DFT results

MnFe5CoGe (space group Cm) was studied in SevenNet-0 (machine-learned potential), where its cell volume per atom equals 12 A^3/atom.
Within PBEsol, Na2O (space group P6_3mc) is found to have a cell volume per atom of 14 A^3/atom. When Na2O (Fm-3m) is measured, the volume is 14.25 Å³/atom (diffraction).
SnAu2SbBi2 (space group Cm) (under 2 GPa pressure) was studied in PBEsol, where its cell volume per atom equals 26 A^3/atom.
Ti8Ni3Ag (space group P4/mmm) was studied in HSE12s, where its cell volume per atom equals 15 A^3/atom.
KLaIn2Cl6 (space group R3) was studied in PBEsol, where its cell volume per atom equals 34 A^3/atom.
Within PBEsol, BaGa4O7 (space group Pmn21) (-1% biaxial strain in the (001) plane) is found to have a cell volume per atom of 14 A^3/atom.
HfMo3W2N6 (space group P3m1) was studied in r2SCAN, where its cell volume per atom equals 10 A^3/atom.
Within r2SCAN, Cs2PtI6 (space group Fm-3m) (+0.75% biaxial strain in the (111) plane) is found to have a cell volume per atom of 43 A^3/atom. As measured, unstrained Cs2PtI6 (Fm-3m) has a volume of 40.73 Å³/atom (diffraction).